Calculations on BaPb2O3 (Immm, #71) with HSE yield a lowest ω_opt(Γ) (< 0 if imaginary) of -245.0 cm-1.

With HSE12, we obtain for CaCu4P2 (R-3m) an average volume per atom of 15 Å³/atom.

With HSE, we obtain for Ruddlesden-Popper Sr2TiO4 (I4/mmm) (+2.4% shear strain between [110] and [001]) a theoretical band gap of 3.5 eV. When unstrained Sr2TiO4 (I4/mmm) is measured, the band gap is 3.52 eV (powder, 295 K, diffuse reflectance).

Calculations on YHf2N3 (P-3m1) (+1% uniaxial strain along [0001]) with SevenNet-0 (machine-learned potential) (remark: without LO-TO splitting) yield a top zone-centre optical mode of 420 cm-1.

Calculations on LaCuOS (Cmme, #67) with HSE yield a theoretical direct band gap of 2.539 eV. Experiment gives LaCuOS (ZrCuSiAs type, P4/nmm) a band gap of 3.1 eV.

With PET-OMat-S (machine-learned potential), we obtain for Mn4Pd3Fe (P4/mmm, #123) an average volume per atom of 14 Å³/atom.

Calculations on InGa4As4Bi (Imm2) with DFT-LDA yield an average volume per atom of 25 Å³/atom.

With r²SCAN, we obtain for SrMgAg2Zn2 (P-3m1, #164) a ρλ along the c-axis of 24.16 10⁻¹⁶ Ω m².

With PET-OMat-S (machine-learned potential), we obtain for ilmenite-type MgGeO3 (R-3) (+1% uniaxial strain along [0001]) an average volume per atom of 10 Å³/atom. In the lab, unstrained MgGeO3 (R-3) shows a volume of 9.67 Å³/atom (diffraction).

Calculations on CaMg3SnN4 (Cm, #8) with r²SCAN yield an average electron effective mass of 0.21 m_0.

Calculations on Rb2CsNbS4 (I-42m, #121) with SG4 (remark: without LO-TO splitting) yield a top zone-centre optical mode of 424 cm-1.

With HSE, we obtain for KICl2 (P6_3/mmc, #194) (remark: without LO-TO splitting) a top zone-centre optical mode of 285 cm-1.

With HSE, we obtain for CdY2PbO6 (R3) (on the lattice of CdBi2PbO6) a theoretical direct band gap of 2.626 eV.

Calculations on RuRhInSn (F-43m) with HISS (remark: without LO-TO splitting) yield a top zone-centre optical mode of 185 cm-1.

With TPSS, we obtain for Al2Ga2AsSb3 (Pmm2, #25) an average electron effective mass of 0.12 m_0.

Calculations on Nb4V3WAl4 (P2/m) with r²SCAN yield a density of 7.146 g/cm3, a ⟨dNN⟩ of 2.665 Å, a cell length a of 4.993 Å, a b of 5.155 Å, a unit-cell parameter c of 7.369 Å and a lattice angle β of the conventional cell of 90.51 °.